Simulation summary

As measured, CoFe (Pm-3m) has a volume of 11.66 Å³/atom (diffraction).
Task: estimate the MEAM (force field) result for CoFe in P-6m2.
Answer: atomic volume 11 Å^3/atom

Task: estimate the DFT (PBE) result for WPdSi in Pnma.
Answer: atomic volume 15 Å^3/atom

Task: estimate the DFT (PBEsol) result for YSc$_3$InN$_5$ in Imm2.
Answer: atomic volume 12 Å^3/atom

As measured, SnO2 (P42/mnm) has a volume of 11.91 Å³/atom (diffraction).
Q: What does PET-MAD-S 1.6 (machine-learned potential) give for α-PbO2-type tin dioxide in Pbcn?
A: The atomic volume is 12 Å^3/atom.

As measured, NbN (P63/mmc) has a volume of 10.55 Å³/atom (diffraction).
Q: What does DFT (PBE) give for δ′-niobium nitride?
A: The atomic volume is 11 Å^3/atom.

Experiment gives Al2Cu (I4/mcm) a volume of 14.96 Å³/atom (diffraction).
Task: estimate the DFT (PBEsol) result for Al$_2$Cu in P-3m1.
Answer: atomic volume 14 Å^3/atom

Q: What does PBE+D3(BJ) give for ordered Hf$_{0.5}$Ti$_{0.5}$Se$_2$ in C2/m?
A: The atomic volume is 22 Å^3/atom.

As measured, SrS (Fm-3m) has a volume of 27.14 Å³/atom (diffraction).
Task: estimate the DFT (PBE) result for NaCl-type strontium sulfide.
Answer: atomic volume 28 Å^3/atom

In experiments on CdS (F-43m), the volume is 24.81 Å³/atom (diffraction).
Q: What does DFT (r2SCAN) give for zinc-blende cadmium sulphide in F-43m?
A: The atomic volume is 26 Å^3/atom.

Q: What does DFT (PBEsol) give for MgZn2O3 in Cm?
A: The atomic volume is 12 Å^3/atom.

Task: estimate the DFT (PBEsol) result for CsK$_2$GaCl$_6$ in Fm-3m.
Answer: atomic volume 33 Å^3/atom

Q: What does LDA+U give for LiSbTiSnO$_6$ in R3?
A: The atomic volume is 12 Å^3/atom.

Task: estimate the DFT (PBEsol) result for La4Si3O12 in R-3m.
Answer: atomic volume 11 Å^3/atom

Task: estimate the rev-vdW-DF2 result for ordered GeSb$_2$Se$_{1.5}$Te$_{2.5}$ in Cm.
Answer: atomic volume 29 Å^3/atom

Task: estimate the SevenNet-l3i5 (machine-learned potential) result for ordered BeZn$_{0.5}$Cd$_{0.5}$Se$_{1.5}$Te$_{0.5}$ in Pmm2.
Answer: atomic volume 23 Å^3/atom

Task: estimate the PET-OMAD-S (machine-learned potential) result for Cu$_6$BrCl$_5$ in P31m.
Answer: atomic volume 19 Å^3/atom

Q: What does DFT (r2SCAN) give for SiGe in Fm-3m?
A: The atomic volume is 18 Å^3/atom.

Q: What does PET-MAD-S 1.6 (machine-learned potential) give for ordered ZnTe$_{0.75}$Se$_{0.25}$ in P-43m?
A: The atomic volume is 27 Å^3/atom.

Task: estimate the PET-OMAD-S (machine-learned potential) result for Ge$_2$CSi$_7$ in Cm.
Answer: atomic volume 18 Å^3/atom

Task: estimate the DFT (PBE) result for LiBe$_2$PbGe in P4/nmm.
Answer: atomic volume 17 Å^3/atom

Task: estimate the DFT (PBEsol) result for SiTeS in I212121.
Answer: atomic volume 27 Å^3/atom

Q: What does DFT (PBE) give for Pb2ZrTiO6 in I4mm?
A: The atomic volume is 14 Å^3/atom.

As measured, Y2C (R-3m) has a volume of 22.71 Å³/atom (diffraction).
Task: estimate the SevenNet-l3i5 (machine-learned potential) result for anti-CdCl2-type diyttrium carbide.
Answer: atomic volume 23 Å^3/atom

Task: estimate the DFT (PBE) result for AlIn3Sb4 in P-43m.
Answer: atomic volume 35 Å^3/atom

Task: estimate the PET-MAD-S 1.6 (machine-learned potential) result for K$_5$BaSrSb$_3$ in I-4m2.
Answer: atomic volume 43 Å^3/atom

Q: What does DFT (r2SCAN) give for ordered Mg$_{0.5}$Cd$_{0.5}$S$_{0.5}$Se$_{0.5}$ in P3m1?
A: The atomic volume is 26 Å^3/atom.

Q: What does PET-MAD-S 1.6 (machine-learned potential) give for RbW$_2$O$_6$ in Fd-3m?
A: The atomic volume is 15 Å^3/atom.

Task: estimate the MACE-MPA-0 (machine-learned potential) result for ScVAlAs in Pmn2$_1$.
Answer: atomic volume 17 Å^3/atom

In the lab, AgTaO3 (R3c) shows a volume of 12.10 Å³/atom (diffraction).
Task: estimate the SevenNet-l3i5 (machine-learned potential) result for AgTaO3 in R-3c.
Answer: atomic volume 13 Å^3/atom

Q: What does DFT (r2SCAN) give for ZrMo$_2$N$_3$ in Cmc2$_1$?
A: The atomic volume is 11 Å^3/atom.

Q: What does RPBE+D3 give for In2PSb in P3m1?
A: The atomic volume is 31 Å^3/atom.

Experiment gives CoTiO3 (R-3) a volume of 10.27 Å³/atom (diffraction).
Q: What does PET-OMat-S (machine-learned potential) give for cobalt(II) titanate (CoTiO$_3$) in R-3?
A: The atomic volume is 11 Å^3/atom.